1. BiCrO3 (space group C2/c): r2SCAN+U largest atomic moment 2.42 μB, magnetisation 0.00 T, lead of parallel spins over the best other order -25 meV per magnetic atom [measured: ordered moment = 2.55 μB (monoclinic distorted perovskite, powder, for Cr, neutron diffraction), saturation moment per atom = 0.01 μB (in a saturating field, approximate weak net moment of antiferromagnet, below 120 K)]
2. RbNi₂GaO₆ (space group #12): r2SCAN+U formation energy -1.35 eV/atom